First-principles data

V3Ga3N8 in P-6, ε_[11-20] = -0.8%, uniaxial
functional: MACE-MPA-0 (machine-learned potential)
cell volume per atom: 13.3 Å^3/atom

MgZnO2 in P3m1, +2% biaxial strain in the (10-10) plane
functional: PBE+D3
cell volume per atom: 12.4 Å^3/atom

ZnBe3O4 in I-42m, under biaxial strain of +0.5% in the (001) plane
functional: DFT (PBE)
cell volume per atom: 8.2 Å^3/atom

hexagonal InNi2 in P6_3/mmc, at 3 GPa
functional: DFT (r2SCAN)
cell volume per atom: 13.4 Å^3/atom
experimental value: InNi2 (P63/mmc) at ambient pressure: volume 12.97 Å³/atom (diffraction)

WMo4As4P in Cm, +0.8% biaxial strain in the (001) plane
functional: PET-MAD-S 1.6 (machine-learned potential)
cell volume per atom: 16.0 Å^3/atom

InGaAlP3 in Imm2, +1% biaxial strain in the (001) plane
functional: GFN1-xTB (tight binding)
cell volume per atom: 23.3 Å^3/atom

MoTaS4 in Pm
functional: rev-vdW-DF2
cell volume per atom: 18.4 Å^3/atom

Ni6Fe5Mn in P4/mmm
functional: DFT (PBEsol)
cell volume per atom: 10.7 Å^3/atom

NbTaLu2O8 in Immm
functional: MACE-MPA-0 (machine-learned potential)
cell volume per atom: 13.0 Å^3/atom

Pt3TeSe5 in P3m1
functional: PBE+D3(BJ)
cell volume per atom: 20.4 Å^3/atom

GeSi3O8 in Cmmm
functional: rigid-ion Morse (force field)
cell volume per atom: 8.6 Å^3/atom

SnGe4Se5 in Cm, under biaxial strain of -2% in the (001) plane
functional: DFT (LDA)
cell volume per atom: 22.1 Å^3/atom

NbTa2N3 in R32, under biaxial strain of -1.6% in the (10-10) plane
functional: DFT (LDA)
cell volume per atom: 10.3 Å^3/atom

SiGe3O8 in C2
functional: DFT (PBEsol)
cell volume per atom: 14.7 Å^3/atom

AsTaO2Se2 in Cmmm
functional: DFT (PBEsol)
cell volume per atom: 17.2 Å^3/atom

CdZnSSe in P3m1, -2% biaxial strain in the (0001) plane
functional: DFT (PBEsol)
cell volume per atom: 22.9 Å^3/atom

WGeO4 in P213
functional: PET-OMat-S (machine-learned potential)
cell volume per atom: 19.1 Å^3/atom

Ge5Si3 in P3m1, at 4 GPa
functional: DFT (PBEsol)
cell volume per atom: 21.0 Å^3/atom

CdIn2Se4 in C2
functional: DFT (PBE)
cell volume per atom: 30.4 Å^3/atom

Hf5SiN8 in I-4
functional: PET-MAD-S 1.6 (machine-learned potential)
cell volume per atom: 12.8 Å^3/atom

ZrTe2 in P-3m1
functional: PBE+D3(BJ)
cell volume per atom: 28.4 Å^3/atom

SnGe9 in Imm2
functional: MACE-MPA-0 (machine-learned potential)
cell volume per atom: 24.4 Å^3/atom

ferroelectric orthorhombic HfO2
functional: DFT (LDA)
cell volume per atom: 10.7 Å^3/atom
experimental value: HfO2 (P21/c): volume 11.53 Å³/atom (diffraction)

B2 RuTa
functional: DFT (PBE)
cell volume per atom: 16.0 Å^3/atom
experimental value: volume 16.19 Å³/atom (diffraction)